First-principles data

Q: What does HSE06 give for Ca2RhHfO6 (P21/c)?
A: The calculated minimum vertical gap between the valence and conduction bands is 1.54 eV.

Task: estimate the HSE06 result for SrPd2F6 (C2/m, no. 12).
Answer: calculated minimum vertical gap between the valence and conduction bands 2.68 eV and calculated band gap with SOC 2.31 eV

Task: estimate the HSE06 result for RbBaMoF6 (P-31c, no. 163).
Answer: calculated minimum vertical gap between the valence and conduction bands 4.13 eV

Task: estimate the HSE06 result for Cu2MgIn2S5 (Cm, no. 8).
Answer: calculated minimum vertical gap between the valence and conduction bands 1.26 eV and calculated band gap with SOC 1.25 eV

Task: estimate the HSE06 result for AgOsF6 (R-3, no. 148).
Answer: calculated minimum vertical gap between the valence and conduction bands 3.02 eV

Task: estimate the HSE06 result for Np4PuS10 (I4/m, no. 87).
Answer: calculated minimum vertical gap between the valence and conduction bands 1.42 eV

Q: What does HSE06 give for Ca2YTaN4 (P2/m, no. 10)?
A: The calculated minimum vertical gap between the valence and conduction bands is 0.82 eV, the calculated band gap with SOC is 0.82 eV and the calculated direct gap Eg,dir with spin-orbit coupling included is 0.82 eV.

Task: estimate the HSE06 result for BiInSe (Pnma, no. 62).
Answer: calculated minimum vertical gap between the valence and conduction bands 1.15 eV, calculated band gap with SOC 0.47 eV and calculated direct gap Eg,dir with spin-orbit coupling included 0.57 eV

Task: estimate the HSE06 result for CuFe3(PO4)4 (Pm, no. 6).
Answer: calculated minimum vertical gap between the valence and conduction bands 1.63 eV

Task: estimate the HSE06 result for CaAg2GeF8 (P2/m).
Answer: calculated minimum vertical gap between the valence and conduction bands 3.70 eV and calculated band gap with SOC 3.64 eV

Q: What does HSE06 give for C6H9GdO9 (P2_1, no. 4)?
A: The calculated minimum vertical gap between the valence and conduction bands is 6.42 eV.

Task: estimate the HSE06 result for NpBr6Cl (C2/m).
Answer: calculated minimum vertical gap between the valence and conduction bands 1.68 eV

Q: What does HSE06 give for Na2ScInSe4 (P2/m)?
A: The calculated minimum vertical gap between the valence and conduction bands is 1.76 eV, the calculated band gap with SOC is 1.37 eV and the calculated direct gap Eg,dir with spin-orbit coupling included is 1.62 eV.

Q: What does HSE06 give for PbBiS2Br (P2_1/m, no. 11)?
A: The calculated minimum vertical gap between the valence and conduction bands is 1.94 eV, the calculated band gap with SOC is 1.67 eV and the calculated direct gap Eg,dir with spin-orbit coupling included is 1.71 eV.

Q: What does HSE06 give for CdMn3Cl8 (R-3m, no. 166)?
A: The calculated minimum vertical gap between the valence and conduction bands is 4.55 eV.

Q: What does HSE06 give for RbBa2TaO5 (Immm, no. 71)?
A: The calculated minimum vertical gap between the valence and conduction bands is 4.83 eV, the calculated band gap with SOC is 4.78 eV and the calculated direct gap Eg,dir with spin-orbit coupling included is 4.83 eV.

Task: estimate the HSE06 result for Cd2(CN2)F2 (C2/m, no. 12).
Answer: calculated minimum vertical gap between the valence and conduction bands 3.82 eV and calculated band gap with SOC 3.47 eV

Q: What does HSE06 give for Sr2CuTaO6 (Fm-3m, no. 225)?
A: The calculated minimum vertical gap between the valence and conduction bands is 2.54 eV and the calculated band gap with SOC is 2.43 eV.

Q: What does HSE06 give for SiO2 (Cmcm, no. 63)?
A: The calculated minimum vertical gap between the valence and conduction bands is 7.18 eV and the calculated band gap with SOC is 7.18 eV.
Measurements on SiO2 (P42/mnm) find an optical gap of 8.75 eV (single crystal, 290 K, optical absorption threshold). Measurements on SiO2 (amorphous, fused silica) find a band gap of 8.7 eV.

Task: estimate the HSE06 result for Rb3Sc2PuSe6 (C2/m, no. 12).
Answer: calculated minimum vertical gap between the valence and conduction bands 2.63 eV

Task: estimate the HSE06 result for CsCuSe4 (P212121).
Answer: calculated minimum vertical gap between the valence and conduction bands 2.00 eV and calculated band gap with SOC 1.90 eV

Q: What does HSE06 give for KCrO3(IO3) (P21/c)?
A: The calculated minimum vertical gap between the valence and conduction bands is 4.16 eV, the calculated band gap with SOC is 4.13 eV and the calculated direct gap Eg,dir with spin-orbit coupling included is 4.14 eV.

Q: What does HSE06 give for Sr2EuCu2NbO8 (I4/mcm)?
A: The calculated minimum vertical gap between the valence and conduction bands is 2.65 eV.

Task: estimate the r2SCAN result for Li2Pb9(P4O13)2(P2O7)2 (P-1, no. 2).
Answer: calculated minimum vertical gap between the valence and conduction bands 4.45 eV and calculated band gap with SOC 4.05 eV